Computed values

At the PBE0 level, orthorhombic La₄FeSb₂S₁₀ (space group Pbcm) (at the r²SCAN equilibrium geometry) shows a computed energy gap of 2.7 eV. In experiments on La4FeSb2S10 (phase not stated), the optical gap is 1.0 eV.
According to HSE06+D3, NaCl-type LaS (remark: without LO-TO splitting) has a highest Γ-point phonon frequency of 286 cm⁻¹.
At the rev-vdW-DF2 level, berthierite (FeSb₂S₄) shows a P-wave velocity of 4.32 km/s, a transverse sound velocity v_t of 2.43 km/s and a θ_D of 295 K. When it is measured, the Debye temperature is 247 K (orthorhombic berthierite, ceramic, calorimetric, heat capacity below 6 K).
According to r²SCAN, RbInS2 (space group C2/c) has a computed energy gap of 2.6 eV.
According to revPBE+D3, monoclinic Cu₂O(SO₄) (space group C2/m) has a computed energy gap of 0.4 eV.
At the HSEsol level, orthorhombic Sr(N₃)₂ (space group Fddd) shows a volume of 15 A^3/atom.
According to HSE, åkermanite (Ca₂MgSi₂O₇) has a static relative permittivity of 12. Experimentally, Ca2MgSi2O7 (P-421m) has a static permittivity of 11.83 (in the basal plane, two-terminal capacitance at 1 MHz).
At the DFT-LDA level, huntite-type GdFe₃(BO₃)₄ shows an orientation-averaged shear modulus G of 45.8 GPa, an isotropic modulus of elasticity E of 127 GPa, an isotropic Poisson's ratio of 0.383, a single-crystal elastic constant C11 of 317 GPa, a single-crystal elastic constant C12 of 201 GPa and a single-crystal elastic constant C13 of 116 GPa.
According to PET-MAD, harmonic, on a structure that the potential relaxed and DFT didn't, wurtzite InN (space group P6₃mc) (remark: without LO-TO splitting) has a highest Γ-point phonon frequency of 572 cm⁻¹. When InN (F-43m) is measured, the highest zone-centre phonon is 457 cm⁻¹ (film, Raman scattering).
At the HISS level, orthorhombic InI (space group Cmcm) (geometry optimized at the r²SCAN+rVV10 level) shows a computed energy gap of 1.5 eV.
According to HSE, cubic Laves phase GdAl₂ has an E_form of -0.6 eV atom⁻¹.
According to GGA-PBEsol, zinc-blende CdS has a bulk elastic modulus of 61 GPa. Experiment gives CdS (greenockite, P63mc) a bulk modulus of 62.7 GPa (single crystal, 298 K, adiabatic).